We ran SevenNet-0 (machine-learned potential) on scandium gallium nitride (ScGaN<sub>2</sub>) [P3m1, trigonal] (in the ScInN<sub>2</sub> lattice) and found that its G<sub>H</sub> is 49.23 GPa, its aggregate Young's modulus Y (VRH) is 122.6 GPa, its elastic tensor component C<sub>11</sub> is 148.1 GPa, its elastic tensor component C<sub>12</sub> is 45.83 GPa, its elastic tensor component C<sub>13</sub> is 50.64 GPa and its elastic tensor component C<sub>33</sub> is 131.2 GPa. We ran MACE-MPA-0 (machine-learned potential) on cubic perovskite BZO and found that its G<sub>H</sub> is 85.48 GPa, its aggregate Young's modulus Y (VRH) is 215.4 GPa, its elastic tensor component C<sub>11</sub> is 285.2 GPa, its elastic tensor component C<sub>12</sub> is 81.89 GPa, its elastic tensor component C<sub>44</sub> is 76.12 GPa and its Poisson's ratio (Voigt–Reuss–Hill average) is 0.260. In the lab, it shows a shear modulus of 97.2 GPa (polycrystal, 96% dense, 298 K), a Young's modulus of 243 GPa and a Poisson's ratio of 0.31. When sodium manganese trifluoride (NaMnF<sub>3</sub>) [Pm-3m, cubic] is calculated with PBE (remark: not the ground state), the G<sub>H</sub> is 21.48 GPa, the aggregate Young's modulus Y (VRH) is 57.92 GPa, the elastic tensor component C<sub>11</sub> is 112.6 GPa, the elastic tensor component C<sub>12</sub> is 39.15 GPa, the elastic tensor component C<sub>44</sub> is 14.77 GPa and the maximum local spin moment is 4.170 μ_B. We ran r2SCAN on calcium tin oxide (CaSnO<sub>2</sub>) [P4mm, tetragonal] and found that its G<sub>H</sub> is 13.54 GPa, its aggregate Young's modulus Y (VRH) is 36.22 GPa, its elastic tensor component C<sub>11</sub> is 86.63 GPa, its elastic tensor component C<sub>12</sub> is 77.03 GPa and its elastic tensor component C<sub>13</sub> is 17.44 GPa. When Ga4Se3S [P3m1] is calculated with SevenNet-l3i5+D3(BJ) (machine-learned potential), the G<sub>H</sub> is 14.32 GPa, the aggregate Young's modulus Y (VRH) is 37.92 GPa, the elastic tensor component C<sub>11</sub> is 87.05 GPa, the elastic tensor component C<sub>12</sub> is 38.28 GPa, the elastic tensor component C<sub>13</sub> is 13.36 GPa and the elastic tensor component C<sub>33</sub> is 45.55 GPa. We ran MACE-MPA-0 (machine-learned potential) on Ta<sub>5</sub>Co<sub>11</sub> intermetallic [P4mm, tetragonal] and found that its G<sub>H</sub> is 78.12 GPa, its aggregate Young's modulus Y (VRH) is 208.6 GPa, its elastic tensor component C<sub>11</sub> is 278.1 GPa, its elastic tensor component C<sub>12</sub> is 180.2 GPa, its elastic tensor component C<sub>13</sub> is 179.8 GPa and its elastic tensor component C<sub>33</sub> is 261.0 GPa. We ran CHGNet 0.3.0 (machine-learned potential) on zinc(II) oxide (ZnO) and found that its G<sub>H</sub> is 32.71 GPa, its aggregate Young's modulus Y (VRH) is 90.06 GPa, its elastic tensor component C<sub>11</sub> is 167.9 GPa, its elastic tensor component C<sub>12</sub> is 107.3 GPa, its elastic tensor component C<sub>13</sub> is 91.17 GPa and its elastic tensor component C<sub>33</sub> is 178.5 GPa. Experiment gives it a shear modulus of 46 GPa (wurtzite, Voigt average from measured single-crystal stiffnesses), a Young's modulus of 124 GPa (wurtzite, Voigt average from measured single-crystal stiffnesses), a C11 of 209.7 GPa (zincite, single crystal, 298 K), a C12 of 121.1 GPa (zincite, single crystal, 298 K), a C13 of 106.1 GPa (300 K) and a C33 of 210.9 GPa (zincite, single crystal, 298 K). When silicon (Si) is calculated with MACE-MPA-0 (machine-learned potential), the G<sub>H</sub> is 49.17 GPa, the aggregate Young's modulus Y (VRH) is 124.0 GPa, the E − E<sub>lonsdaleite</sub> is 2.89 meV/atom, the Poisson's ratio (Voigt–Reuss–Hill average) is 0.261, the empirically estimated Vickers hardness is 7.425 GPa and the longitudinal sound velocity v<sub>l</sub> (polycrystalline) is 8.158 km/s. Measurements on it find a shear modulus of 67 GPa (diamond, 298 K, in the (111) plane), a Young's modulus of 165 GPa, a Poisson's ratio of 0.28 (298 K), a microindentation hardness of 1150 kgf/mm² and a longitudinal speed of sound of 8430 m/s.